DFT results

Compound	Space group	Case	Method	Remark	Ionization potential [eV]	measured
(100) CGe2Si3 surface	Imm2	film thickness 3.6 Å	DFT-PBEsol	-	5.0	-
PbBr2 (lead dibromide)	P4_2/mnm	(100) slab, film thickness 17.6 Å	revTPSS	-	6.6	-
(010) ordered In0.5Ga0.5N surface	Pmc2_1	film thickness 5.9 Å	DFT-PBE	-	5.1	-
InGaPAs	Pm	(010) surface, 6.1 Å film	HSE06@PBE	-	5.5	-
ordered Hf0.75Ti0.25S2	P-3m1	2D slab, thickness 1 layer	PBE+D3(BJ)	-	6.2	-
(100) yttrium orthoaluminate perovskite surface	-	film thickness 10.7 Å	HSE06@PBE	-	7.6	-
NaYS2 (sodium yttrium sulfide)	R-3m	(11-20) slab, film thickness 3.9 Å	DFT (r2SCAN)	-	5.8	-
Sn2SSe	Pmc21	sheet, 3 layers	DFT (LDA)	doubtful	4.4	-
(010) ordered Si0.5Ge0.5 surface	Ama2	22.2 Å slab, dangling bonds saturated with H	DFT-PBE	-	4.5	-
(100) monoclinic AlGaO3 surface	-	film thickness 5.8 Å	rSCAN	-	7.3	-
(11-20) AlBN2 surface	P3m1	film thickness 10.0 Å	DFT (LDA)	-	5.3	-
(110) zinc-blende silicon carbide surface	-	4.6 Å slab, dangling bonds saturated with H	DFT-PBE	-	5.2	-
(11-20) AlAsInSb surface	R3m	film thickness 4.4 Å	DFT-PBEsol	-	5.3	-
(010) Ge3Si2Sn surface	Cm	8.1 Å slab, dangling bonds saturated with H	DFT-PBEsol	-	4.5	-
InGaAlSb3	P3m1	(11-20) surface, 8.9 Å film	DFT (LDA)	-	4.9	-
2H-WS2	P63/mmc	sheet, 1 layer	DFT (LDA)	-	5.9	WS2 (R3m): ionisation energy = 5.74 eV (film, 1 layer)
BiSbSeTe2	Pm	2D slab, thickness of 2 layers	rev-vdW-DF2	doubtful	5.0	-
(0001) GaInO3 surface	R-3	film thickness 9.5 Å	DFT-PBEsol	-	6.3	-
Sc2InN3	-	(001) film, about 10 Å thick ({110} on the underlying cubic axes), with Al for the outermost Sc	hybrid DFT (HSE06)	-	5.5	-
stishovite (silicon dioxide)	P4_2/mnm	(100) slab, film thickness 10.5 Å	DFT-PBE	-	9.0	SiO2 (amorphous): ionisation energy = 9.4 eV
AsGeSe	Pnna	2D slab, thickness of 2 layers	HSE06@PBE	-	6.1	-
(11-20) SSe2Zn3 surface	P3m1	film thickness 4.0 Å	HSE06@PBE	-	6.7	-
(010) AsCa4I2P surface	C2/m	film thickness 4.4 Å	HSE06@PBE	-	4.4	-
Bi3SbSeTe5	Cm	2D slab, thickness 1 layer	PBE+D3(BJ)	doubtful	5.2	-
(110) zinc-blende cuprous chloride surface	F-43m	film thickness 3.8 Å	hybrid DFT (HSE06)	-	5.8	-
TlInS2-III	P63/mmc	(11-20) surface, 7.7 Å film	DFT (LDA)	-	5.5	-
BiS3Sb	R3m	2D slab, thickness of 3 layers	PBE+D3(BJ)	doubtful	5.8	-
BiSbSe3	R3m	2D slab, thickness of 2 layers	optB86b-vdW	doubtful	5.6	-
ordered Mg0.5Zn0.5O	-	(11-20) thin film, ~8 Å thick ({110} of the parent cubic lattice), outermost Zn replaced by Sn	DFT-PBEsol	-	5.1	-
LiAlBr4 (lithium aluminum bromide)	Cmmm	(100) slab, film thickness 16.8 Å	SCAN	-	6.4	-
Ga2SeS	P3m1	sheet, 3 layers	HSE06@PBE	doubtful	5.6	-
CrSiTe3	R-3	sheet, 3 layers	rVV10	-	5.2	-